Simulation summary

Ni₆Ge₂Si [P6̄2m] was studied in r2SCAN, where its average volume per atom equals 11.5 Å^3/atom.
BaAl2O(BO3)2 [C2] (no spin) was studied in r2SCAN, where its average volume per atom equals 15.8 Å^3/atom.
Within r2SCAN+rVV10, KGaF₄ [I4̄2m] is found to have an average volume per atom of 16.9 Å^3/atom. Experiment gives KGaF4 (Pnma) a volume of 14.56 Å³/atom (diffraction).
Within r2SCAN, Mn₅As₂Se₂ [P4̄m2] is found to have an average volume per atom of 22.5 Å^3/atom.
Within r2SCAN+U, KCo₂O₃ [Cc] is found to have an average volume per atom of 14.1 Å^3/atom.
Within r2SCAN, Cs2Zn3Nb2S9 [P1] is found to have an average volume per atom of 29.3 Å^3/atom.
Within r2SCAN+rVV10, K3Ac2Te4I [P21/m] is found to have an average volume per atom of 48.6 Å^3/atom.
Dy₃MgRh₃ [R3̄] was studied in PBE, where its average volume per atom equals 20.1 Å^3/atom.
Within r2SCAN, PtIrO₄ [I4₁md] is found to have an average volume per atom of 10.8 Å^3/atom.
Li₂Ta₃Ir₂Al [I4̄2d] was studied in PBE, where its average volume per atom equals 15.3 Å^3/atom.
LaY₃P₄ [R3̄m] was studied in r2SCAN+rVV10, where its average volume per atom equals 23.9 Å^3/atom.
LaCo₃Ga₂ [P6/mmm] was studied in r2SCAN, where its average volume per atom equals 15.8 Å^3/atom.
Within r2SCAN+U, CsNiF₄ [P4/mmm] is found to have an average volume per atom of 15.5 Å^3/atom.
Within r2SCAN, HfTaReNi [F4̄3m] is found to have an average volume per atom of 16.0 Å^3/atom.
Ce2(CN2)N2 [P-3m1] was studied in r2SCAN+rVV10, where its average volume per atom equals 15.0 Å^3/atom.
TiV2C3 [P63/mmc] was studied in r2SCAN, where its average volume per atom equals 9.4 Å^3/atom.
Within r2SCAN+rVV10, BaZrTe₃ [Pnma] is found to have an average volume per atom of 33.5 Å^3/atom.
Mn₂FePt₄Ga [I4/mmm] was studied in r2SCAN, where its average volume per atom equals 14.5 Å^3/atom.
Gd₂Mg₈Bi₇ [R3̄m] was studied in PBE, where its average volume per atom equals 29.7 Å^3/atom.
Within r2SCAN+U, Cs₄Mn₃V₄O₁₅ [R3] is found to have an average volume per atom of 19.1 Å^3/atom.
Within r2SCANh, TiVF₆ [Fm3̄m] is found to have an average volume per atom of 14.8 Å^3/atom.
Within r2SCAN, LiZnAsO₃ [P1̄] is found to have an average volume per atom of 13.2 Å^3/atom.
Cu₂S [P42₁2] was studied in r2SCAN, where its average volume per atom equals 17.2 Å^3/atom. When Cu2S (P43212) is measured, the volume is 15.02 Å³/atom (diffraction).
ordered HfBr₀.₅Cl₂.₅ [Amm2] was studied in r2SCAN+rVV10, where its average volume per atom equals 26.7 Å^3/atom.